First-principles data

compound, symmetry, functional, atomic volume [Å³ per atom], experiment
Fe2HfSb, "Fm-3m, No. 225", r2SCAN, 15.1, -
Ti2Pd2GaAl, "P-6m2, No. 187", r2SCAN, 15.3, -
SrCa2Zn2, "Cmmm, No. 65", r2SCAN, 31.8, -
Co3Ni2Ir2, "C2/m, No. 12", r2SCAN, 12.0, -
KCrP2O5S2, C2, r2SCAN, 18.6, -
NbMnB3, "Cmcm, No. 63", r2SCAN, 9.0, -
C2H8Cl2MnN4O2, Iba2, r2SCAN+rVV10, 10.5, "volume = 11.13 Å³/atom (295 K, diffraction)"
Sr2CaReO6, P21/c, r2SCAN, 13.8, -
K4HI2Cl, "P2/m, No. 10", r2SCAN+rVV10, 34.8, -
TlNpMoO6, "P-31c, No. 163", r2SCAN+U, 17.4, -
LaAu3Sb2, "P-1, No. 2", r2SCAN, 23.7, -
YbCu4Ga8, "I4/mmm, No. 139", r2SCAN, 15.2, "volume = 14.84 Å³/atom (296 K, diffraction)"
Y4ZrRh5, "P4/mmm, No. 123", r2SCAN, 19.5, -
La2PdGe2, C2/m, r2SCAN, 24.8, -
Ru2MnGa, "P4/mmm, No. 123", r2SCAN, 13.4, -
K3Cu2MgF9, "Pmmm, No. 47", r2SCAN+U, 12.9, -
K2GeSe4, "P21/c, No. 14", r2SCAN+rVV10, 29.7, -
ZnSnP4O12, "C2/c, No. 15", r2SCAN, 13.1, -
RbPuVCl6, "P-31c, No. 163", r2SCAN+U+rVV10, 31.3, -
Y4RhSb, "C2/c, No. 15", r2SCAN, 27.7, -
Co2PuI8, "P-1, No. 2", r2SCAN+U+rVV10, 39.1, -
Hf2PdCu3Al2, P-4m2, r2SCAN, 15.1, -
Ti3Si2, "P4/mbm, No. 127", r2SCAN, 15.1, -
MgRh4In3, "I4/mmm, No. 139", r2SCAN, 16.0, -